## NiZn, (110) film, about 8 Å thick, with Mn for the outermost Zn
GGA-PBE results
work function: 4.5 eV

## Mg<sub>3</sub>Cd<sub>3</sub>SeTe<sub>5</sub> [No. 156]
MACE-MPA-0 (machine-learned potential) results
formation energy: -0.7 eV/atom

## scandium oxysulfide [No. 194], substitutional titanium on the scandium site, 25% Ti substitution
r²SCAN results
calculated widest gap near the Fermi level: 1.495 eV
calculated gap between filled and empty levels: 0.000 eV

## Hf<sub>2</sub>ZrSi<sub>3</sub>N<sub>8</sub> [No. 1]
PET-OMAD-S (machine-learned potential) results
transverse speed of sound in a polycrystal: 3.283 km/s
elastic Debye temperature: 482.1 K

## Ca<sub>4</sub>MgPb<sub>3</sub>Ge<sub>4</sub> [No. 215]
SevenNet-l3i5 (machine-learned potential) results
formation energy: -0.4 eV/atom

## MoSSe [No. 186], 2D form, layer count 3
PBE+D3(BJ) results
remark: doubtful
electron affinity: 3.6 eV

## MgInAlO<sub>4</sub> (11-20) [No. 160], 8.2 Å thick film
MACE-MPA-0+D3(BJ) (machine-learned potential) results
surface energy: 1.4 J/m2

## bcc iron (111) [No. 229], 4.9 Å thick film
GGA-PBEsol results
magnetic moment: 2.7 μB/atom

## NbRu3Al2 [Cmmm], (010) surface, 19.1 Å film
PET-OMat-S (machine-learned potential) results
surface energy: 2.1 J/m2

## ordered KTa<sub>0.5</sub>Nb<sub>0.5</sub>O<sub>3</sub> [No. 160], substitutional titanium on the niobium site, 1/4 substitution
GGA-PBE results
substitution energy: 1.5 eV

## YScN<sub>2</sub> (010) [No. 12], 8.3 Å thick film
LDA results
ionization potential: 2.9 eV

## TaMoSe<sub>3</sub>Te [No. 156]
GGA-PBE results
remark: doubtful
density of states within about 0.4 eV of the Fermi level: 0.428 states/eV per atom

## Hf<sub>2</sub>CO [No. 166], substitutional tantalum on the hafnium site, 1/14 substitution
GGA-PBEsol results
density of states within about 0.4 eV of the Fermi level: 0.284 states/eV per atom

## ordered YSc<sub>0.5</sub>Al<sub>0.5</sub>N<sub>2</sub> [No. 160]
GGA-PBE results
formation energy: -1.5 eV/atom

## zirconium trialuminide [No. 12], neutral missing zirconium atom, calculated in a cell of 32 atoms
GGA-PBE results
density of states within about 0.4 eV of the Fermi level: 0.312 states/eV per atom

## C [Fd-3m]
LDA results
volume: 6 Å³/atom
experiment: volume = 5.67 Å³/atom (303 K, diffraction)

## Pd2GeSi [Pmc21], (010) surface, 18.8 Å film
LDA results
remark: doubtful: it includes the strain energy of another functional's geometry
surface energy: 2.0 J/m2

## Y<sub>4</sub>AgHg<sub>2</sub>In (11-20) [No. 166], 12.9 Å thick film
GGA-PBEsol results
work function: 3.7 eV

## Zr4Co4Bi3Sb [P-43m]
GGA-PBEsol results
volume: 19 Å³/atom

## PbSiO<sub>4</sub> (100) [No. 31], 7.5 Å thick film
GGA-PBE results
remark: doubtful: it includes the strain energy of another functional's geometry
surface energy: 0.3 J/m2

## Ni<sub>2</sub>Cu<sub>3</sub>, (001)-oriented film, around 12 Å thick, {110} surface in the parent cubic setting, substitutional Rh on the outermost Cu sites
GGA-PBEsol results
mean distance to the nearest neighbour: 2.469 Å
height between the outermost atoms: 11.21 Å
distance from a replaced site to the nearest atom of the rest of the film: 2.481 Å

## Ga<sub>3</sub>AsSb<sub>2</sub> [No. 156], neutral missing antimony atom (site 1 of 2), vs. pure elements, 24 atoms/cell
RPBE results
remark: doubtful: it includes the strain energy of another functional's geometry
formation energy: 1.8 eV

## aluminum nitride [No. 187], 2D form, layer count 3
rVV10 results
electron affinity: 2.9 eV
experiment: AlN (P63mc): electron affinity = 1.9 eV

## TiNbC<sub>2</sub> (11-20) [No. 166], 7.7 Å thick film
LDA results
density of states within about 0.2 eV of the Fermi level: 0.349 states/eV per atom

## BaAu<sub>5</sub> [No. 191], neutral missing gold atom (6-fold site), calculated in a cell of 36 atoms
r²SCAN results
mean outward shift of the defect site's first shell of neighbours: -0.058 Å
largest shift of a host atom: 0.126 Å

## tungsten carbide (10-10) [No. 194], 10.1 Å thick film
GGA-PBE results
density of states within about 0.2 eV of the Fermi level: 0.347 states/eV per atom

## YZnPO (11-20) [No. 166], 3.8 Å thick film
MACE-MPA-0 (machine-learned potential) results
surface energy: 0.9 J/m2

## InNa3O2 [Pmmm], Pb substituting for In, 1 in 4
LDA results
density of states within about 0.4 eV of the Fermi level: 0.237 states/eV per atom

## FeNiB2 [Pmn21], (100) surface, 9.2 Å film
GGA-PBE results
remark: doubtful
surface energy: 3.0 J/m2

## silica (110) [No. 82], 6.3 Å thick film
GGA-PBE results
electron affinity: 4.7 eV
experiment: SiO2 (amorphous): electron affinity = 0.9 eV (300 K, approximate)

## Sc4InN5 [R-3m], neutral O interstitial, 30-atom cell, from the pure elements
PW91 results
remark: doubtful: it includes the strain energy of another functional's geometry
formation energy: 0.3 eV

## alpha-gallium oxide (0001), 11.2 Å thick film
GGA-PBEsol results
electron affinity: 4.1 eV
experiment: Ga2O3 (C2/m): electron affinity = 4 eV